When Ba2TiSnO6 (Fm-3m) (at a pressure of 1.5 GPa) is calculated with PBEsol (remark: without LO-TO splitting), the highest zone-center phonon frequency is 762 cm⁻¹.
We ran HSE06 on PtPdAgSb (F-43m) and found that its volume is 17.2 Å³ per atom.
When ZrNbC2 (R-3m) is calculated with PET-OMat-S (machine-learned potential), the volume is 12.2 Å³ per atom.
When KZrF5 (Immm) is calculated with LDA, the volume is 18.6 Å³ per atom. Experimentally, KZrF5 (P-1) has a volume of 13.64 Å³/atom (293 K, diffraction).
When VRuIrGa (F-43m) is calculated with MACE-MPA-0 (machine-learned potential), the volume is 13.7 Å³ per atom.
We ran PBEsol on Na4SiCN4 (C2/m) and found that its calculated smallest direct gap is 1.289 eV.
When Cs2NaRhF6 (Fm-3m) is calculated with r2SCAN, the static dielectric constant is 6.0.
We ran GFN1-xTB (tight binding) on anti-CdI2-type Ti2O and found that its density of states within about 0.2 eV of the Fermi level is 2.292 states/eV per atom and its mean Fermi velocity is 0.798 10⁵ m/s.
We ran AM05 on AuSn2 (Pnnm) and found that its volume is 24.6 Å³ per atom. Experimentally, AuSn2 (Pbca) has a volume of 23.88 Å³/atom (diffraction).
We ran PBEsol on SrNiTeO6 (P312) and found that its elastic Debye temperature is 441.2 K.
When CsRbPdH4 (Pmmm) is calculated with r2SCAN (remark: without LO-TO splitting), the highest zone-center phonon frequency is 1843 cm⁻¹.
We ran HSE06 on Tl2ZrF6 (P-3m1) (at a pressure of 5 GPa) and found that its calculated smallest direct gap is 6.109 eV.